Computed values

Q: What does LDA give for BaSnSO6 [F-43m]?
A: The Hill shear modulus is 97.62 GPa, the VRH Young's modulus is 241.3 GPa, the elastic modulus C11 is 296.5 GPa, the elastic modulus C12 is 80.07 GPa, the elastic modulus C44 is 91.13 GPa and the Voigt-Reuss-Hill Poisson ratio ν_VRH is 0.236.

Task: estimate the r²SCAN+D3(BJ) result for In2Ga2SSe3 [P3m1].
Answer: calculated lowest direct band-gap energy E_dir 0.771 eV

Task: estimate the PBE result for La2RuAlO6 [P4/mmm].
Answer: bulk elastic modulus 193 GPa

Task: estimate the PBE+D3(BJ) result for MoReS3Se [P3m1] (-1% biaxial strain in the (0001) plane).
Answer: atomic volume 17 Å³/atom

Task: estimate the SCAN result for hexagonal diamond Si [P63/mmc].
Answer: lowest ω_opt(Γ) (< 0 if imaginary) 119.6 1/cm

Q: What does PBEsol give for a sheet of PtAsF (+1.5% uniaxial strain in its plane, at right angles to a shortest lattice vector) (remark: without LO-TO splitting)?
A: The top zone-centre optical mode is 341 1/cm.

Task: estimate the LDA result for InSbSe2Te [R3m] (remark: without LO-TO splitting).
Answer: top zone-centre optical mode 189 1/cm

Q: What does MACE-MPA-0 (machine-learned potential) give for SrZn2PAs [P3m1]?
A: The enthalpy of formation is -0.7 eV atom⁻¹.

Task: estimate the PET-OMat-S (machine-learned potential) result for corundum-type gallium sesquioxide (+2.4% (0001) biaxial strain).
Answer: atomic volume 10 Å³/atom
Measurements on unstrained Ga2O3 (C2/m) find a volume of 10.44 Å³/atom (273 K, diffraction).

Task: estimate the HSE06 result for a two-dimensional crystal of InSe (indium(II) selenide).
Answer: calculated E_gap 2.2 eV

Task: estimate the r2SCAN result for 2H-tungsten(IV) selenide.
Answer: calculated E_gap 1.1 eV
In the lab, it shows a band gap of 1.2 eV (n-type).

Q: What does SevenNet-0 (machine-learned potential) give for Cu3Au-type Pt3In?
A: The lowest ω_opt(Γ) (< 0 if imaginary) is 64.86 1/cm.